Na2HPO3·5H2O (Pmn21): calculated and measured properties

### Volume
| source | value | notes |
|---|---|---|
| measured | 9.40 Å³/atom | diffraction |
| measured | 9.72 Å³/atom | diffraction |
| DFT (r2SCAN) | 9.43 Å³/atom | calculated |
| r2SCAN+D3(BJ) | 9.231 Å³/atom | calculated |
| r2SCAN+D3(BJ)-ATM | 9.275 Å³/atom | calculated |
| PET-OMat-S+D3(BJ) (machine-learned potential) | 9.421 Å³/atom | calculated |
| r2SCAN+rVV10 | 9.23 Å³/atom | calculated |
| rVV10 | 9.533 Å³/atom | calculated |

### Formation energy
| source | value | notes |
|---|---|---|
| measured | -684.2 kcal/mol for Na2HPO3(H2O)5, or -1.349 eV/atom | formation enthalpy, 298 K |
| measured | -2897 kJ/mol for Na2HPO3(H2O)5, or -1.365 eV/atom | formation enthalpy, 298 K |
| DFT (r2SCAN) | -1.354 eV/atom | calculated |
| r2SCAN+rVV10 | -1.379 eV/atom | calculated |